Calculated properties

| Crystal | Space group | Case | Method | Remark | Result | measured |
|---|---|---|---|---|---|---|
| YTiGe | P4/nmm, No. 129 | neutral Ti vacancy (V<sub>Ti</sub>), pure-element reservoirs, 24-atom supercell | r²SCAN | - | formation energy E<sub>f</sub> 2.33 eV | - |
| h-ScN | P6<sub>3</sub>/mmc, No. 194 | O atom occupying a N lattice site (O<sub>N</sub>), site fraction 1/16 | SevenNet-l3i5 (machine-learned potential) | - | substitution energy -3.16 eV | - |
| (100)-oriented TiW surface | Cmmm, No. 65 | 4.7 Å thick film | r2SCAN+SOC | - | electronic DOS in a window of about ±0.2 eV centered on the Fermi energy 1.017 states/eV per atom | - |
| SnSiO<sub>4</sub> | - | thin film exposing the (010) face, ~10 Å slab cut parallel to {110} of the tetragonal parent structure, with Se occupying the outermost O sites | r2SCAN+D3(BJ)-ATM | - | E<sub>vac</sub> − E<sub>F</sub> 5.34 eV | - |
| WSeTe | P6<sub>3</sub>mc, No. 186 | 2D sheet, 1-layer | rVV10 | doubtful | VBM depth below vacuum 5.39 eV | - |
| HfTiC<sub>2</sub> | P4/mmm, No. 123 | - | PBEsol | - | formation energy per atom -0.88 eV atom⁻¹ | - |
| SnGe3 | Pmn21 | (100) surface, 4.2 Å film, hydrogen-capped | PBE | - | VBM depth below vacuum 5.38 eV | - |
| CdI2-type PtSe<sub>2</sub> | - | 2D sheet, layer count 2 | LDA | - | calculated band-gap energy 0.15 eV | PtSe2 (layered 1T, P-3m1): band gap = 0.6 eV (few layers, 2 layers, scanning tunneling spectroscopy) |
| TaMoS<sub>2</sub>Se<sub>2</sub> | P3m1, No. 156 | neutral S vacancy (V<sub>S</sub>) (next to 3 Ta), biaxially strained by -1.5% in the (0001) plane, cell of 24 atoms | PBE+D3(BJ) | doubtful | electronic DOS in a window of about ±0.4 eV centered on the Fermi energy 0.331 states/eV per atom | - |
| NaTaO3 | R3c | - | HSE06@PBE | - | calculated band-gap energy 4.57 eV | NaTaO3 (orthorhombic, Pnma): band gap = 4.1 eV (direct) |
| WMoSe<sub>4</sub> | C2/m, No. 12 | 2D sheet, layer count 2 | LDA | - | electron affinity 4.23 eV | - |
| Zn<sub>2</sub>STe | R3m, No. 160 | neutral Zn-on-Te antisite defect (Zn<sub>Te</sub>), 28-atom supercell | mBJ | doubtful | calculated largest energy gap near the Fermi level 0.980 eV | undoped ZnS0.5Te0.5 (alloy): band gap = 2.36 eV |
| Pt2GeSi | Pmn21 | (100) surface, 7.3 Å film | optB88-vdW | - | electronic DOS in a window of about ±0.2 eV centered on the Fermi energy 0.446 states/eV per atom | - |
| Al<sub>2</sub>O<sub>3</sub> | - | thin film exposing the (0001) face, approximately 9 Å thick, with Ga on the outermost Al sites | r2SCAN+D3(BJ) | - | electron affinity 2.07 eV | - |
| Be2TeSe | Cm | - | PBEsol | - | calculated band-gap energy 3.39 eV | - |
| WMoN2 | Imm2 | (100) surface, 4.3 Å film | PBE | - | ⟨d<sub>NN</sub>⟩ 2.093 Å; z<sub>max</sub> − z<sub>min</sub> of the slab's atomic positions 2.718 Å; shortest interatomic contact 2.055 Å | - |
| CoCuAl | - | thin film exposing the (100) face, with a thickness of about 7 Å | vdW-DF | doubtful | E<sub>vac</sub> − E<sub>F</sub> 4.10 eV | - |
| ZrSnTe<sub>4</sub> | P2/m, No. 10 | neutral Sn-on-Te antisite defect (Sn<sub>Te</sub>) (next to 2 Sn and 1 Zr), 24-atom supercell | PBE+D3(BJ) | - | electronic DOS in a window of about ±0.4 eV centered on the Fermi energy 0.421 states/eV per atom | - |
| InGaAlP3 | P3m1 | (11-20) surface, 7.9 Å film | r²SCAN | doubtful: it includes the strain energy of another functional's geometry | E<sub>surf</sub> 0.81 J/m² | - |
| NiCu6 | - | (001) film, about 8 Å thick ({311} on the underlying cubic axes), with Ag for the outermost Cu | WC | - | electronic DOS in a window of about ±0.2 eV centered on the Fermi energy 0.419 states/eV per atom | - |
| TaRuSb | F-43m | neutral Ta interstitial, 24-atom cell | r²SCAN | doubtful: the moment doesn't fit the electron count, so bands are partly filled on this k-mesh | total spin moment m<sub>s</sub> of the cell 1.222 μB; maximum local spin moment 0.396 μB | - |
| chalcopyrite MgSiN2 | I-42d | neutral N vacancy, 32-atom cell | HSEsol | - | calculated largest energy gap near the Fermi level 1.860 eV; calculated HOMO-LUMO gap 0.754 eV; total spin moment m<sub>s</sub> of the cell 0.996 μB; maximum local spin moment 0.133 μB | undoped MgSiN2 (wurtzite-type superstructure, orthorhombic, Pna21): band gap = 5.6 eV (powder, X-ray absorption and emission spectroscopy) |
| (11-20)-oriented AuAg surface | P-6m2, No. 187 | 7.3 Å thick film | PBE | - | E<sub>vac</sub> − E<sub>F</sub> 4.69 eV | - |
| NbVN<sub>2</sub> | P-6m2, No. 187 | Ta atom occupying a Nb lattice site (Ta<sub>Nb</sub>), 25% Ta-doped | LDA | - | electronic DOS in a window of about ±0.4 eV centered on the Fermi energy 0.208 states/eV per atom | - |